{"formula": "orthorhombic lead zirconate", "sg": "Amm2", "case": "-1% uniaxial deformation along [010]", "xc": "r2SCAN", "hole mass (harmonic mean over directions) [m_e]": 0.615, "energy relative to the unstrained cell [meV/atom]": 0.929, "uniaxial stress, positive in tension [GPa]": -1.887}
{"formula": "monoclinic Ta3Ir2Co6Al", "sg": "Cm", "case": "external pressure of 12 GPa", "xc": "PBE", "density of states within about 0.4 eV of the Fermi level [states/eV per atom]": 1.052}
{"formula": "Bi", "case": "sheet", "xc": "HSEsol", "remark": "doubtful: the k-points may have missed a band edge, or a crossing of bands", "calculated band gap [eV]": 0.8}
{"formula": "anatase titanium dioxide", "sg": "I41/amd", "case": "(110) plane strained biaxially by -0.5%", "lab value": "unstrained TiO2 (anatase, I41/amd): smallest direct gap 3.5 eV", "xc": "GFN1-xTB (tight binding)", "calculated smallest direct gap [eV]": 1.766}
{"formula": "rhombohedral NiFe", "sg": "R-3m", "case": "+1% uniaxial deformation along [0001]", "lab value": "unstrained NiFe (alloy, Fm-3m): ordered moment 2.6 μB (for Fe, neutron diffuse scattering)", "xc": "MS2", "density of states within about 0.2 eV of the Fermi level [states/eV per atom]": 0.840, "mean Fermi velocity [10⁵ m/s]": 3.816, "spin polarisation near the Fermi level [%]": -63.92, "largest spin moment on one atom [μB]": 2.641}
{"formula": "Ge5SiN8", "sg": "R-3m", "case": "-2.4% biaxial strain in the (0001) plane, other dimensions held", "xc": "PBE0@PBE", "calculated band gap [eV]": 4.2}
{"formula": "monoclinic PbSnBr2I2", "sg": "Pm", "xc": "rev-vdW-DF2", "formation energy [eV per atom]": -1.0}
{"formula": "orthorhombic Na2KS3", "sg": "Amm2", "case": "+0.75% uniaxial deformation along [100]", "xc": "vdW-DF-cx", "electron effective mass [electron masses]": 0.50}
{"formula": "cubic Mg2Co2OF6", "sg": "Fd-3m", "xc": "PBE+U", "magnetic moment [μB per atom]": 0.0}
{"formula": "tetragonal Pt2CuAl6", "sg": "I4/mmm", "case": "+1.5% (001) biaxial strain, out-of-plane dimension fixed", "xc": "PBE", "lowest optical phonon at the zone centre (negative if imaginary) [cm⁻¹]": 82.11}
{"formula": "AlPN2", "case": "two-dimensional (2D) nanosheet, under an in-plane biaxial strain of +0.8%", "xc": "r2SCAN", "ionization energy [eV]": 6.2}
{"formula": "orthorhombic Li2AgAlN2", "sg": "Pmn21", "case": "external pressure of 6 GPa", "xc": "PBE", "lattice constant a [Å]": 3.166, "lattice constant b [Å]": 8.100, "lattice constant c [Å]": 4.757, "density [g/cm³]": 4.812, "mean distance to the nearest neighbour [Å]": 1.964, "shortest distance from Ag to its first shell of neighbours [Å]": 2.304}
{"formula": "trigonal ordered HgS0.5Se0.25Te0.25", "sg": "P3m1", "case": "(11-20) plane strained biaxially by -1%", "xc": "PBE", "lattice constant a [Å]": 4.383, "lattice constant c [Å]": 28.64, "density [g/cm³]": 7.402, "mean distance to the nearest neighbour [Å]": 2.644, "shortest distance from S to its first shell of neighbours [Å]": 2.570, "longest distance from S to its first shell of neighbours [Å]": 2.660}
{"formula": "tetragonal Cr2In", "sg": "I4/mmm", "xc": "r2SCAN", "volume [Å³ per atom]": 14}
{"formula": "orthorhombic LaHfNO2", "sg": "Pmma", "case": "external pressure of 3 GPa", "xc": "PBEsol", "electron effective mass [electron masses]": 0.50}
{"formula": "hexagonal Ni6GaSn", "sg": "P-6m2", "case": "+3.6% (0001) biaxial strain, out-of-plane dimension fixed", "xc": "PBE", "mean distance to the nearest neighbour [Å]": 2.578, "shortest distance from Ni to its first shell of neighbours [Å]": 2.544, "longest distance from Ni to its first shell of neighbours [Å]": 2.857}